DFT (PBEsol) predicts that tetragonal ordered Ba0.5Sr0.5HfO3 (P4/mmm, tetragonal) (-1.6% biaxial strain in the (110) plane) has an average volume per atom of 13.7 Å³ per atom.

Experimentally, unstrained SrTiO3 (Pm-3m) has a volume of 11.91 Å³/atom (diffraction). DFT-LDA gives cubic strontium titanate (-0.8% biaxial strain in the (001) plane) an average volume per atom of 11.4 Å³ per atom.

DFT (PBEsol) predicts that orthorhombic Al1 Au1 O6 Sn2 (Pmm2, orthorhombic) (at 5 GPa) has an average volume per atom of 12.3 Å³ per atom.

rVV10 gives hexagonal ordered KCd0.5Zn0.5P (P-6m2, hexagonal) an average volume per atom of 26.7 Å³ per atom.

Measurements on O3 Pb1 Rb2 (Cmc21) find a volume of 20.34 Å³/atom (diffraction). DFT (PBE) gives orthorhombic O3 Pb1 Rb2 (Cmc2_1, orthorhombic) an average volume per atom of 21.3 Å³ per atom.

r2SCAN meta-GGA gives trigonal Al2 N1 P1 (P3m1, trigonal) an average volume per atom of 14.9 Å³ per atom.

PW91 gives orthorhombic Au1 Co1 La1 Zr1 (Amm2, orthorhombic) an average volume per atom of 21.5 Å³ per atom.

GFN1-xTB (tight binding) predicts that orthorhombic ordered In0.5Al0.5P0.75As0.25 (Pmm2, orthorhombic) has an average volume per atom of 23.7 Å³ per atom.

DFT (PBEsol) gives trigonal ordered In0.5Ga0.5P (P3m1, trigonal) an average volume per atom of 22.7 Å³ per atom.

Experiment gives unstrained Ba2LiOsO6 (Fm-3m) a volume of 13.31 Å³/atom (diffraction). PET-OMat-S (machine-learned potential) gives double perovskite Ba2LiOsO6 (-0.75% biaxial strain in the (111) plane) an average volume per atom of 13.6 Å³ per atom.

PBE+D3(BJ) gives trigonal Mo1 S1 Se1 (P-3m1, trigonal) an average volume per atom of 18.5 Å³ per atom.

Experimentally, InSb (F-43m) has a volume of 33.98 Å³/atom (diffraction). TPSS predicts that indium antimonide has an average volume per atom of 36.0 Å³ per atom.

DFT (PBE) gives trigonal Be1 Se1 Te1 Zn1 (P3m1, trigonal) an average volume per atom of 23.1 Å³ per atom.

In experiments on unstrained MoP (P-6m2), the volume is 14.35 Å³/atom (diffraction). PBE+D2 gives hexagonal molybdenum phosphide (-1% biaxial strain in the (0001) plane) an average volume per atom of 14.2 Å³ per atom.

DFT (PBEsol) predicts that tetragonal ordered Mg0.2Hg0.8S (I-4m2, tetragonal) has an average volume per atom of 24.8 Å³ per atom.

PET-OMAD-S (machine-learned potential) gives tetragonal Cu2 In1 Se4 Tl1 (I-4, tetragonal) (+1.2% uniaxial strain along [001]) an average volume per atom of 24.6 Å³ per atom.

EAM (force field) predicts that monoclinic Fe3 Ni4 (C2/m, monoclinic) (-2% biaxial strain in the (100) plane) has an average volume per atom of 10.4 Å³ per atom.

WC predicts that hexagonal Ca1 Li1 Sn1 (P-6m2, hexagonal) has an average volume per atom of 24.3 Å³ per atom.

DFT (PBE) predicts that Dy3Co6Sn5 (Immm) has an average volume per atom of 18.4 Å³ per atom.

As measured, Ru1 Si1 Sm1 (P4/nmm) has a volume of 19.50 Å³/atom (diffraction). DFT (PBEsol) gives tetragonal Ru1 Si1 Sm1 (P4/nmm, tetragonal) an average volume per atom of 19.7 Å³ per atom.

MACE-MPA-0 (machine-learned potential) gives rhombohedral ordered Ga0.5Al0.5 (R-3m, rhombohedral) an average volume per atom of 17.3 Å³ per atom.

GFN1-xTB (tight binding) gives CdZnGa4O8 (F-43m) (at 10 GPa) (remark: doubtful: the cell isn't fully relaxed) an average volume per atom of 10.7 Å³ per atom.

DFT (PBE) gives rhombohedral Ga1 Mg1 Os2 Zn4 (R-3m, rhombohedral) an average volume per atom of 14.7 Å³ per atom.

PET-MAD-S 1.6 (machine-learned potential) predicts that rhombohedral Br3 Cs2 F3 In2 (R3m, rhombohedral) has an average volume per atom of 28.7 Å³ per atom.

PBE+D3(BJ) gives orthorhombic O3 Se3 W2 (Cmm2, orthorhombic) (at 2 GPa) an average volume per atom of 22.7 Å³ per atom.

DFT (PBEsol) gives cubic Sb4 Si3 (Fd-3m, cubic) an average volume per atom of 25.7 Å³ per atom.

Experiment gives SnO2 (P42/mnm) a volume of 11.92 Å³/atom (diffraction). PBE+U gives SnO2 (P6222) an average volume per atom of 23.3 Å³ per atom.

Experiment gives NiO (Fm-3m) a volume of 9.11 Å³/atom (diffraction). SevenNet-0 (machine-learned potential) gives rhombohedral nickel oxide (R-3m, rhombohedral) an average volume per atom of 9.4 Å³ per atom.

r2SCAN meta-GGA predicts that In5PAs4 (R3m) has an average volume per atom of 27.9 Å³ per atom.

Experimentally, unstrained Na3Sb (P63/mmc) has a volume of 29.48 Å³/atom (diffraction). r2SCAN meta-GGA predicts that Na3Sb (Pmm2) (+1.6% uniaxial strain along [010]) has an average volume per atom of 28.5 Å³ per atom.

As measured, PdCu3 (P4mm) at ambient pressure has a volume of 12.61 Å³/atom (diffraction). PET-OMat-S (machine-learned potential) predicts that one-dimensional long-period superstructure PdCu3 (P4/mmm, tetragonal) (at 1.5 GPa) has an average volume per atom of 12.6 Å³ per atom.

DFT (PBE) predicts that tetragonal Ga1 Pt6 Sb1 (P4/mmm, tetragonal) has an average volume per atom of 16.2 Å³ per atom.